compound; symmetry; system; functional; remark; atomic volume [Å³/atom]; experiment
Mg2SSe; P3m1; -; MACE-MPA-0 (machine-learned potential); -; 25.2; -
Sn2In2Ag; Fmm2, No. 42; -; DFT (PBEsol); -; 24.0; -
PtRhP2F2; P3m1, No. 156; 1.5 GPa; rev-vdW-DF2; -; 15.6; -
Al5Co2; P63/mmc, No. 194; ε_biax = +1.5% in the (0001) plane; PET-OMAD-S (machine-learned potential); -; 13.7; unstrained Al5Co2 (P63/mmc): volume = 13.67 Å³/atom (diffraction)
6R-calcium digermanide; -; -; PET-MAD-S 1.6 (machine-learned potential); -; 23.5; -
BN; F-43m; -; DFT-LDA; -; 5.8; volume = 5.91 Å³/atom (diffraction)
MnCoSn2O6; R3; -3% biaxial strain in the (0001) plane; rigid-ion Morse (force field); not the ground state; 11.1; -
Zn2SSe; P3m1, No. 156; -; DFT (r2SCAN); -; 21.0; -
BiNd2O2; I4/mmm, No. 139; ε_biax = -1% in the (001) plane; DFT (PBEsol); -; 20.8; -
Mg2AsCl; P3m1, No. 156; -; DFT (PBE); -; 23.6; -
Ga4TeSe3; P3m1, No. 156; +0.75% [1-100] uniaxial strain; PET-OMAD-S+D3(BJ) (machine-learned potential); -; 24.2; -
Ga2InAs3; P3m1, No. 156; -; DFT-LDA; -; 24.0; -
Cd2ZnTe3; I-4m2; -3% uniaxial strain along [001]; DFT (PBEsol); -; 31.8; -
GaIn3P4; P-4m2, No. 115; ε_biax = +1.6% in the (001) plane; DFT (PBE); -; 25.4; -
LiRuIn2; Fm-3m; -; DFT-LDA; -; 16.0; volume = 16.69 Å³/atom (diffraction)
wurtzite zinc telluride; -; -; PET-MAD-S 1.6 (machine-learned potential); -; 28.5; volume = 27.59 Å³/atom (diffraction)